DFT results

| crystal | symmetry | case | method | remark | calculated minimum direct band gap [eV] | measured |
|---|---|---|---|---|---|---|
| zinc-blende indium monophosphide | - | - | HSE06 | - | 1.248 | band gap = 1.42 eV |
| rock-salt scandium(III) nitride | - | - | BLYP | - | 1.043 | smallest direct gap = 2.1 eV (rock-salt) |
| Ba3Zr2SnO9 | P4/mmm, tetragonal | at a pressure of 3 GPa | HSE06@PBE | - | 4.756 | - |
| Y2GaN3 | I4/mmm | - | WC | - | 0.704 | - |
| gallium monosulfide (GaS) | - | free-standing 2D crystal | PBE | - | 2.512 | - |
| ZrHfO4 | P4/mmm | at 15 GPa | HSE06@PBE | - | 5.481 | - |
| HfNCl | R-3m | +0.5% biaxial strain in the (0001) plane | optB88-vdW | - | 2.557 | unstrained HfNCl (R-3m): smallest direct gap = 4.0 eV (powder, optical spectroscopy) |
| Y2TaNbO8 | C2, monoclinic | uniaxially strained by +3% along [010] | HSE06@PBE | - | 5.969 | - |
| HfZr3S8 | P1, triclinic | uniaxially strained by -2.4% along [100] | GFN1-xTB (tight binding) | - | 0.746 | - |
| Ge3SiO8 | P2/m, monoclinic | (010)-plane biaxial strain: +1.6% | HSE06@PBE | - | 3.805 | - |
| 3R-MoS2 | R3m | +2.25% biaxial strain in the (0001) plane, other dimensions held | LDA | - | 1.573 | - |
| GeSb2Se4 | - | free-standing 2D crystal, -1% in-plane uniaxial strain perpendicular to the shortest lattice vector | RPBE | - | 0.425 | - |
| Zn5S3Se2 | R3m | - | r2SCAN+D3(BJ)-ATM | - | 2.129 | - |
| germanium(II) sulfide (GeS) | - | free-standing 2D crystal, biaxial in-plane strain ε = +2.4% | HSE06@PBE | - | 2.149 | - |
| wurtzite magnesium telluride | P63mc, hexagonal | - | LDA | - | 2.234 | band gap = 3.49 eV (β, wurtzite, direct) |
| stishovite (SiO2) | P42/mnm | - | LDA | - | 5.988 | optical gap = 8.75 eV (single crystal, 290 K, optical absorption threshold) |
| NaLiGa2Se4 | C2221 | +1.5% uniaxial strain along [010], other dimensions held | B3LYP | - | 3.130 | - |
| Ba2ZrTiO6 | Fm-3m, cubic | uniaxially strained by +2% along [001] | LDA | - | 2.294 | - |
| MoSeTe | R3m, rhombohedral | shear strain of +6.75% between the [1-100] and [11-20] directions | r2SCAN+rVV10 | - | 1.312 | - |
| SnSiGe2 | P-4m2, tetragonal | - | HSEsol | doubtful: the step to a band edge, which was taken from another method's bands, may not hold here | 0.663 | - |
| Mg2GaVP4 | I-4, tetragonal | - | HSE06 | - | 1.299 | - |
| PbSi2N4 | I-42d, tetragonal | - | LDA | - | 1.006 | - |
| W2S3Se | P-3m1, trigonal | (0001)-plane biaxial strain: +2.4% | PBE+D3(BJ) | - | 1.388 | - |
| hexagonal molybdenum(IV) telluride | - | - | GW (G0W0 from PBE) | - | 1.415 | smallest direct gap = 1.03 eV (room-temperature photoluminescence) |
| NaLi2CuO2 | I4mm, tetragonal | (001)-plane biaxial strain: +3% | LDA | - | 2.708 | - |
| 2H-aluminium nitride | - | -2.25% strain along [11-20], no Poisson relaxation | GW (G0W0 from PBE) | - | 5.782 | unstrained AlN (2H, P63mc): band gap = 6.2 eV (300 K) |
| CaPbHf2O6 | Amm2, orthorhombic | - | PBEsol | - | 3.286 | - |
| HfSnGe2O8 | Cmm2, orthorhombic | - | HSE06@PBE | - | 3.602 | - |
| AlBO3 | R-3c | on the lattice of GaBO3 | PBEsol | - | 5.372 | - |
| LiCuIn2Se4 | I-4 | - | GLLB-SC | - | 1.430 | LiCuIn2Se4 (alloy, I-42d): band gap = 1.5 eV |
| La2YAl3O9 | Cmmm, orthorhombic | at a pressure of 12 GPa | PBE0@PBE | - | 6.028 | - |
| SnGe4Te5 | R3m | - | revPBE | - | 0.832 | - |